rutile (titanium dioxide), (110) slab, t_film = 9.8 Å / SCAN / valence band maximum below the vacuum level 7.75 eV; vs lab value: ionisation energy = 7.67 eV (single crystal, (110) face, UPS work function plus XPS valence-band edge)
Pb2CdTe3 (P-3m1, #164), (10-10) slab, t_film = 11.6 Å / HSE06 hybrid DFT / valence band maximum below the vacuum level 5.06 eV
MgBiS2Br, (100) surface slab, around 13 Å in thickness, indices relative to the ordered structure's axes, outermost Bi exchanged for La / HSE06 hybrid DFT / valence band maximum below the vacuum level 4.09 eV
HfAsP (P4/nmm), (100) surface, 3.6 Å film / DFT (PBEsol) / valence band maximum below the vacuum level 4.95 eV
UO2F2 (R-3m), sheet, 4 layers / r2SCAN+D3(BJ) / valence band maximum below the vacuum level 9.13 eV
Rb2KOCl (Cmcm, #63), (110) slab, t_film = 7.9 Å / HSE12s / valence band maximum below the vacuum level 2.53 eV
ordered In0.25Ga0.75As0.25Sb0.75 (R3m, #160), (11-20) slab, t_film = 4.3 Å / DFT-LDA / valence band maximum below the vacuum level 5.06 eV
SrScAgTe3 (P2_1/m, #11), (100) slab, t_film = 16.2 Å / DFT (PBEsol) / valence band maximum below the vacuum level 5.03 eV